Simulation summary

With BEEF-vdW, we obtain for BaSrFe4O8 (P-31m) (remark: not the ground state) a computed band-gap energy of 0.23 eV.
Calculations on X2-O5SiY2 with HLE17 yield a computed band-gap energy of 6.03 eV. In the lab, it shows an optical gap of 6.69 eV (8 K).
Calculations on Se2Ta (R3m) (P = 6 GPa) with HSE12s yield a computed band-gap energy of 0.00 eV. Measurements on Se2Ta (R3m) at ambient pressure find a band gap of 0 eV (a metal, no gap).
Calculations on Au7PtZr (Imm2) with PBEsol yield a computed band-gap energy of 0.00 eV.
Calculations on At2Ca (P-3m1) with HSE06+D3 yield a computed band-gap energy of 3.91 eV.
With HSE06, we obtain for Cd2PbRb2Se4 (C2/m) (P = 4 GPa) a computed band-gap energy of 1.95 eV.
With GW (G0W0 from r2SCAN), we obtain for Cs4AuH3 (Fmmm) (Fmmm order) a computed band-gap energy of 3.69 eV.
Calculations on GaHf4N2Sc (P-6m2) (uniaxial [1-100] strain of -1%) with MGGAC yield a computed band-gap energy of 0.00 eV.
Calculations on Cu2ZnGeS4 (Ama2) with M08-HX yield a computed band-gap energy of 4.67 eV. Experiment gives Cu2ZnGeS4 (orthorhombic, Pmn21) a band gap of 2.2 eV.
With HSE06, we obtain for GdPd2Si2 (I4/mmm) (uniaxial [001] strain of -1.5%) a computed band-gap energy of 0.00 eV.
With HSE06+D3(BJ), we obtain for C18H18Br2N2O2 (P-1) a computed band-gap energy of 4.49 eV.
Calculations on SrNiPdSi (P63mc) with SCAN yield a computed band-gap energy of 0.00 eV.